DFT results

At the r2SCAN level, ZnPbO3 (space group R32) (R32 order with 57% unlike pairs) shows an atomic volume of 12.3 Å^3/atom.

According to PBEsol, Ba₂SeH₂ (space group I4/mmm, no. 139) (+0.8% uniaxial strain along [100]) has an atomic volume of 23.3 Å^3/atom.

At the r2SCAN+rVV10 level, Sc5HfCu4 (space group P4/mmm) shows an atomic volume of 18.0 Å^3/atom.

At the r2SCAN level, SrLaO₄ (space group Cm, no. 8) shows an atomic volume of 16.1 Å^3/atom.

According to HSE06, CuInTe2 (space group I-42d) has an atomic volume of 30.5 Å^3/atom. In the lab, it shows a volume of 29.33 Å³/atom (diffraction).

At the PBEsol level, Nb2O5 (space group Pmma) (-1% biaxial strain in the (001) plane) shows an atomic volume of 12.2 Å^3/atom. Experimentally, unstrained Nb2O5 (C2/c) has a volume of 11.91 Å³/atom (diffraction).

According to rev-vdW-DF2, Pt2S2SeTe (space group P21/m) (at 0.5 GPa) has an atomic volume of 20.5 Å^3/atom.

At the PET-OMAD-S (machine-learned potential) level, SrPdIn₃Ga (space group Cm, no. 8) (-0.5% uniaxial strain along [010]) shows an atomic volume of 22.8 Å^3/atom.

According to r2SCAN, Ti3Mo4 (space group I4/mmm) has an atomic volume of 16.0 Å^3/atom.

According to r2SCAN, YAu₂Sn₂ (space group P4/nmm, no. 129) has an atomic volume of 23.5 Å^3/atom.

At the HSE06 level, SrBi₂SnO₆ (space group R3, no. 146) (-0.8% biaxial strain in the (10-10) plane) shows an atomic volume of 16.9 Å^3/atom.

At the GFN1-xTB (tight binding) level, Rh₈Ag (space group I4/mmm, no. 139) shows an atomic volume of 15.0 Å^3/atom.